First-principles data

We ran r²SCAN on orthorhombic ordered Cd₀.₅Zn₀.₅Se (#26) and found that its formation energy per atom is -0.79 eV atom⁻¹.
When RbHS (I4mm) (on the lattice of CsHS) is calculated with PBE0, the calculated smallest direct gap is 4.413 eV.
We ran BLYP on tetragonal Sc₂CrAuC (#123) (under 4 GPa pressure) (remark: doubtful: differences from other cells or methods may come from unequal k-meshes, smearings or other settings) and found that its maximum local spin moment is 2.213 μB.
When hexagonal Hf₂InN (#194) (biaxially strained by +3% in the (112̄0) plane) is calculated with GGA-PBEsol, the near-Fermi-level density of states (DOS, window half-width ≈ 0.2 eV) is 0.369 states/eV per atom, the strain energy per atom is 27.59 meV atom⁻¹ and the average in-plane stress (tensile positive) is 8.512 GPa.
We ran GGA-PBEsol on triclinic Pb₂HfZrO₆ (#1) and found that its lowest ω_opt(Γ) (< 0 if imaginary) is 24.50 cm^-1.
When BeTe (F-43m) is measured, the band gap is 2.8 eV (indirect). We ran PBEsol+D3(BJ)+SOC on B8 beryllium telluride and found that its calculated E_g is 0.00 eV.
When tetragonal ZrAgAl₂ (#123) is calculated with r²SCAN, the electron-phonon resistivity at 300 K is 13.4 μΩ-cm.
We ran HISS on tetragonal Ag₂ZnSiS₄ (#82) (uniaxially strained by -0.8% along [110]) and found that its atomic volume is 20.8 A^3/atom.
When monoclinic ZrSe₂I₂ (#12) (biaxially strained by +1% in the (001) plane) is calculated with r²SCAN+D3(BJ), the lowest ω_opt(Γ) (< 0 if imaginary) is 44.00 cm^-1.
When tetragonal Pt₂PdZn₄ (#139) is calculated with HSE, the near-Fermi-level density of states (DOS, window half-width ≈ 0.2 eV) is 0.152 states/eV per atom.
We ran HSE on YAsV2O8 (I-4m2) and found that its atomic volume is 12.6 A^3/atom.
We ran PBEsol+DMFT on monoclinic Al₄PtNi (#10) and found that its largest persistent d-electron local moment in the paramagnet is 0.065 μB, its highest instantaneous on-site magnetic moment of the d electrons is 0.953 μB and its QP mass enhancement is 1.086.
As measured, unstrained LaPtSn (Pnma) has a volume of 23.63 Å³/atom (diffraction). We ran LDA on hexagonal LaPtSn (#187) (biaxially strained by -3.6% in the (112̄0) plane) and found that its atomic volume is 22.7 A^3/atom.
When trigonal MoTa₃Nb₂C₃ (#156) is calculated with PET-OMat-S (machine-learned potential), the lowest ω_opt(Γ) (< 0 if imaginary) is 45.39 cm^-1.
We ran HSE on γ'-molybdenum monocarbide (under 12 GPa pressure) and found that its lowest ω_opt(Γ) (< 0 if imaginary) is 162.9 cm^-1.
We ran SOGGA11-X on cubic LiSr₄B₃N₆ (#229) (in the LiCa₄B₃N₆ lattice) and found that its calculated smallest direct gap is 6.479 eV.
We ran GGA-PBEsol on Ga5Sb3Te3 (Pmm2) and found that its lowest ω_opt(Γ) (< 0 if imaginary) is 27.79 cm^-1.
When monoclinic CuHg₂GaTeS₃ (#8) is calculated with GGA-PBEsol, the Voigt–Reuss–Hill shear modulus is 21.17 GPa, the VRH Young's modulus is 57.13 GPa, the highest Gamma-point phonon wavenumber of the calculated cell is 316.8 cm^-1, the formation energy referenced to the I4̄2m phases of CuHg₂GaTe₄ and CuHg₂GaS₄ is 22.73 meV atom⁻¹, the Poisson's ratio (Hill) is 0.349 and the isotropic aggregate V_P is 3.699 km/s.
When orthorhombic Pt₅Pd (#65) (shear strain of +4.5% between the [001] and [100] directions) is calculated with r²SCAN (remark: without LO-TO splitting), the highest Γ-point phonon frequency is 207 cm^-1.
When tetragonal BaAu₃Si (#107) is calculated with TM, the formation energy per atom is -0.47 eV atom⁻¹.
We ran HSE06+D3(BJ) on triclinic AsP₇S₁₂ (#1) and found that its calculated E_g is 3.09 eV.
We ran r²SCAN on monoclinic Na₂YBiTe₄ (#10) and found that its formation energy per atom is -1.12 eV atom⁻¹.
When trigonal ordered MgSe₀.₅Te₀.₅ (#156) (biaxially strained by -1.5% in the (0001) plane, cell otherwise fixed) is calculated with BLYP+D3(BJ), the calculated E_g is 2.16 eV.
When tetragonal FeCo₄Zn₃ (#123) is calculated with MACE-MPA-0 (machine-learned potential), the c44 is 116.8 GPa, the Poisson's ratio (Hill) is 0.314, the isotropic aggregate V_P is 5.519 km/s, the polycrystalline shear wave velocity is 2.875 km/s and the θ_D^el is 418.5 K.